Simulation summary

Crystal	Space group	System	Method	Remark	Result	experiment
Nb2WMoS8	Pmm2	Bi substituting for Nb (site 1 of 2), 25% Bi	r²SCAN+D3(BJ)	-	electronic density of states near the Fermi level (within about 0.4 eV) 0.366 states/eV per atom	-
trigonal Pt2SSe3	P-3m1	neutral platinum vacancy (site 1 of 3), 36-atom cell, chemical potentials of the pure elements	SevenNet-l3i5 (machine-learned potential)	doubtful: it includes the strain energy of another functional's geometry	defect formation energy 1.38 eV	-
zinc telluride (ZnTe)	-	(10-10) surface slab, ~11 Å thick, outermost Te replaced by O	DFT (PBE)	-	computed min. direct gap 0.674 eV	-
rhombohedral lithium hexafluorophosphate (LiPF6)	R-3	arsenic at the phosphorus position, 1 in every 4 substituted	r2SCAN meta-GGA	-	a-axis lattice constant 4.816 Å; unit-cell edge length c 12.70 Å; avg. dopant–NN distance (6 neighbors) 1.739 Å; relative change in mean atomic volume 2.279 %	-
1T-hafnium(IV) selenide	P-3m1	2D sheet, 2-layer slab	DFT (PBE)	-	electron affinity χ 5.03 eV	-
monoclinic ClF4Ge4N	Cm	2D sheet, 2-layer slab	DFT-LDA	doubtful	electron affinity χ 2.65 eV	-
Ga7AlP2As6	R3	neutral As vacancy (next to 1 Al and 3 Ga), 32-atom cell, from the pure elements	PBE+D3(BJ)	doubtful: it includes the strain energy of another functional's geometry	defect formation energy 2.24 eV	-
laitakarite (Bi4Se3)	-	neutral selenium vacancy (6-fold site), (0001) biaxial strain ε = +0.8%, 28-atom cell, Bi-rich limit	PET-MAD-S 1.6+D3(BJ) (machine-learned potential)	-	defect formation energy 1.56 eV	-
trigonal Nb2S5Se3W2	P3m1	-	PBE+D3(BJ)	-	bulk elastic modulus 59 GPa	-
rhombohedral GeSi7	R3m	indium at the silicon position (site 1 of 7), 1 in every 28 substituted	PBEsol0	doubtful	total spin moment m_s of the cell 0.000 μB; highest spin magnetic moment among all atomic sites 0.000 μB	-
altaite (lead(II) telluride)	-	(110) facet, 13.6 Å thin film	PBE0@PBE	-	electron affinity χ 3.52 eV	PbTe (Fm-3m): electron affinity = 4.6 eV (photoemission)
monoclinic Pb6S5Se	P2/m	neutral selenium-on-sulfur antisite (site 3 of 3), 24-atom cell, chemical potentials of the pure elements	DFT-LDA	-	defect formation energy 0.21 eV	-